r2SCAN+rVV10 gives Mg₃Si₄O₁₂ [No. 9] a volume of 12 Å³ per atom.
DFT (r2SCAN) gives Sr16Al24O48Se3Cl [F-43m] a magnetic moment of 0.0 μB per atom.
DFT (r2SCAN) predicts that CaCdO2 [Pnma] has a density of 5.71 g/cm³, an energy above competing phases of 62 meV/atom and a cohesive energy of 4.40 eV/atom.
r2SCAN+rVV10 predicts that InScS₃ [No. 141] (spin-restricted) has a volume of 23 Å³ per atom.
hybrid DFT (HSE06) gives Ba₃Zn₃TeO₁₄P₂ [No. 150] a calculated least direct gap of 5.08 eV and a calculated band gap with spin-orbit coupling of 5.00 eV.
DFT (r2SCAN) predicts that Fe2Pd6Cu [Fmmm] has a density of 10.63 g/cm³, an energy above competing phases of -3 meV/atom, a cohesive energy of 4.36 eV/atom and a states at Fermi level of 0.55 per eV per atom.
DFT (PBEsol) gives TiMg [No. 67] a formation energy of 0.0 eV per atom.
r2SCAN+rVV10, against HSE06's band edges predicts that Te-site Ge in Mg₂TeSe [No. 160] has a defect's donor level, below the conduction-band bottom of 2.04 eV, a defect's acceptor level, above the valence-band top of 1.79 eV and a defect's deepest level, from the nearer band edge of 0.84 eV.
DFT (r2SCAN) gives RuTh₃ [No. 62] a volume of 28 Å³ per atom.
r2SCAN+rVV10 predicts that Ba4DyO(BO3)3 [Cm] has a density of 5.29 g/cm³ and an energy above competing phases of 57 meV/atom.
r2SCAN+rVV10 predicts that Tl [P63/mmc] has a formation energy of 0.0 eV per atom.
DFT (r2SCAN) predicts that AgGe₁₂Si₁₆As₃ [No. 1] has a bulk modulus of 81 GPa.
the study of a defect (r2SCAN, along one configuration coordinate) gives Al-site Zn in Al₁₄Sr₁₂O₃₃ [No. 82] a width of the defect's emission band at half its height, at 300 K of 0.64 eV and a defect's Huang-Rhys factor of 30.7.
r2SCAN+rVV10 predicts that Ga₂La₄O [No. 139] has a magnetic moment of 0.0 μB per atom.
DFT (r2SCAN) predicts that Nb5In2 [C2/m] has a magnetic moment of 0.0 μB per atom.
DFT (r2SCAN) predicts that ZnNaRbP₂O₇ [No. 14] has a bulk modulus of 42 GPa.
DFT (r2SCAN) predicts that the (100) surface plane of ZnRu₄Nb₃ [No. 123] has a surface energy of 2.3 J/m².
DFT (r2SCAN) gives IrErP [No. 109] a shear modulus of 51 GPa and a Young's modulus of 139 GPa.
DFT (r2SCAN) gives Rh31Sn [Pm-3m] a density of 12.35 g/cm³, an energy above competing phases of 14 meV/atom, a cohesive energy of 5.37 eV/atom and a states at Fermi level of 1.28 per eV per atom.
py-sc-fermi, on r2SCAN's energies with HSE06's band edges gives CdMgS₂ [No. 115] a Fermi level at 700 K, above the valence-band top of 1.29 eV and a log10 of the free holes per cm³ at 700 K of 11.2.
DFT (r2SCAN) gives the (001) surface of AgTe5 [Cmcm] a work function of 5.0 eV.
Experiment gives BaNa2Si4 (Ima2) a volume of 26.21 Å³/atom (296 K, diffraction). hybrid DFT (HSE06) gives BaNa₂Si₄ [No. 46] a volume of 26 Å³ per atom.
DFT (r2SCAN) predicts that SrSiF₆ [No. 166] has a bulk modulus of 71 GPa.
DFT (r2SCAN) gives MgErCsTe₃ [No. 63] (remark: 4f moments left out) a magnetic moment of 0.0 μB per atom.
DFT (r2SCAN) gives Cu₄₄Sr₇As₂₃ [No. 225] a shear modulus of 35 GPa and a Young's modulus of 94 GPa.
As measured, GaP (zinc-blende, F-43m) has a surface energy of 1.9 J/m² ((110) face). r2SCAN+rVV10 gives the (320) surface plane of cubic GaP a surface energy of 1.3 J/m².
DFT (r2SCAN) predicts that Tb₃GeSe₂ [No. 71] has a bulk modulus of 78 GPa.
DFT (r2SCAN) gives a neutral C vacancy in TiNb5C6 [C2/m] (C-rich) a formation energy of 0.2 eV.
DFT (r2SCAN) predicts that the (0001) surface plane of AlGa₂Fe₆ [No. 164] has a surface energy of 1.6 J/m².
r2SCAN+rVV10 predicts that Ti₃CrSe₈ [No. 166] has a density of 5.15 g/cm³, an energy above competing phases of 20 meV/atom, a cohesive energy of 4.47 eV/atom and a states at Fermi level of 0.31 per eV per atom.
DFT (r2SCAN) predicts that Mg3BN3 [P4/mmm] has a formation energy of -1.0 eV per atom.
DFT-LDA gives the (110) surface plane of D8m W₅Si₃ a surface energy of 2.6 J/m².